Crystal; Symmetry; System; Functional; Result; experiment
InBP2; P3m1; -; PBE+D3(BJ); atomic volume 16 Å³/atom; -
Sn7Si5; P3m1; -3% biaxial strain in the (0001) plane, other dimensions held; PBE; "mean nearest-neighbour distance 2.566 Å; shortest Si–neighbor distance in the first coordination shell 2.347 Å; maximum first-shell Si–neighbour separation r_max 2.603 Å"; -
MgO; Fm-3m; -; GW (G0W0@LDA); calculated min. direct gap 7.510 eV; band gap = 7.8 eV (direct)
HgMg5O6; C2/m; -; MACE-MPA-0 (machine-learned potential); formation energy per atom -2.3 eV/atom; -
Mn4Ni3Pd; Im-3m; -; PBE; "electronic density of states near the Fermi level (within about 0.4 eV) 0.788 states/eV per atom; largest on-site spin moment 3.237 μ_B"; -
ordered Ge0.25Si0.75O2; C2; -2.4% biaxial strain in the (100) plane, other dimensions held; HSE06@PBE; calculated min. direct gap 6.756 eV; -
ordered In0.75Ga0.25Te; -; atomically thin sheet, +3% biaxial strain in its plane; HSE06@PBE; electron affinity χ 4.3 eV; -
ZnCa3F8; Cmmm; -2.4% biaxial strain in the (100) plane; MACE-MPA-0 (machine-learned potential); "E_strain 9.474 meV/atom; direction-averaged in-plane stress σip (positive for tension) -4.311 GPa"; -
Li4Fe4As3Bi; P4mm; no spin; rVV10; electronic density of states near the Fermi level (within about 0.4 eV) 0.673 states/eV per atom; -
TaSi2C3; Cm; -; PET-OMat-S (machine-learned potential); formation energy per atom 0.5 eV/atom; -
TiRu2IrO8; P2/m; +1.6% uniaxial strain along [100], other dimensions held; SevenNet-0 (machine-learned potential); "E_strain 2.068 meV/atom; axial stress under uniaxial loading (tensile positive) 3.789 GPa"; -
rhombohedral trinickel diselenide; -; -1% biaxial strain in the (0001) plane; CHGNet 0.3.0 (machine-learned potential); atomic volume 15 Å³/atom; unstrained Ni3Se2 (R32): volume = 15.21 Å³/atom (diffraction)
NbZr4CrN6; P-3m1; on the lattice of CrTi4NbN6; PBEsol; "mean nearest-neighbour distance 2.090 Å; mean bond length between the Zr site and its 6 nearest neighbours 2.144 Å"; -
cubic lead zirconate; Pm-3m; -; WC; average electron effective mass 0.27 mₑ; -
ordered GeS0.5Se0.5; -; atomically thin sheet, +1.2% biaxial strain in its plane; HSE06@PBE; ionisation energy 5.1 eV; -
SnGaLu; Imma; -; PBE; formation energy per atom -0.3 eV/atom; -